gamma-nickel(II) orthosilicate; BLYP; maximum local spin moment: 1.564 Bohr magnetons; vs observed: Ni2SiO4 (Pnma): ordered moment 2.08 μB (for Ni, 2 K, neutron powder diffraction)
KNaPH (P3m1), (11-20) surface, 7.4 Å film; r²SCAN; specific surface energy: 0.39 J/m2
LiZrPdAl (F-43m, No. 216), Hf-on-Zr substitution, 1 in 8; r²SCAN; substitution energy E_sub: 0.16 eV
MgTa2Se4 (Pnnm, No. 58); GGA-PBEsol; B0: 80 GPa
NaLaSe2 (R-3m, No. 166), (11-20) surface plane, 13.0 Å film; TASK; VBM depth below vacuum: 4.66 eV
PdCuZn2 (Fm-3m, No. 225); r²SCAN; density of states within about 0.4 eV of the Fermi energy: 0.299 states/eV per atom
Sr2ZrMnO6 (Fm-3m, No. 225), N-on-O substitution, 1 in 24; GGA-PBEsol (remark: not the ground state); net μ_spin per cell: 11 Bohr magnetons; maximum local spin moment: 2.455 Bohr magnetons
Y2TiPt3Al4 (P-4m2), neutral Y-on-Pt antisite (5-fold site), 30-atom cell, from the pure elements; PET-OMat-S (machine-learned potential); energy of formation: 4.35 eV